wurtzite beryllium selenide (P63mc), +3% biaxial strain in the (0001) plane / PBEsol / low-frequency dielectric constant 7.9
Hf3CrN4 (C2/m) / PBEsol / total magnetic moment per atom 0.10 μB per atom
SnSi2O6 (C2), +1% uniaxial strain along [100], other dimensions held / PBE / E_strained − E_unstrained 0.057 meV atom⁻¹ / tension-positive uniaxial stress 0.519 GPa
Mo3Si (Pm-3n), on the lattice of Cr3Si / LDA (remark: doubtful) / near-Fermi-level density of states (DOS, window half-width ≈ 0.2 eV) 0.403 states/eV per atom
monoclinic Ba2LaNbO6 (C2/m) / HSE06@PBE / calculated E_g^dir 5.072 eV
LiO (P42/mmc) / HSE06+D3(BJ) / calculated energy gap 0.00 eV; vs lab value: LiO (P63/mmc): optical gap = 3.0 eV (powder, 295 K, UV/Vis diffuse reflectance)
tetragonal PbCdS2 (I4/mcm), at 3 GPa / r²SCAN / mean atomic volume 21.7 Å3/atom
rhombohedral ScBiO3 (R32) / PBE / mass per unit volume 6.990 g/cc / mean nearest-neighbour distance 2.182 angstrom / lattice parameter a 5.751 angstrom / cell length c 15.03 angstrom / average Bi-site bond length (6 nearest neighbors) 2.416 angstrom
SnGe9Si6 (P3m1) / PBE / ΔE_f 0.06 eV per atom
tetragonal Mg3ZrHf2O9 (P4/mmm) / HSE06 / calculated energy gap 2.02 eV
orthorhombic Cd3SSeTe (Imm2) / B3LYP / calculated E_g^dir 1.647 eV
rhombohedral Mn2PCl (R-3m) / SevenNet-0 (machine-learned potential) (remark: not the ground state) / mean atomic volume 18.1 Å3/atom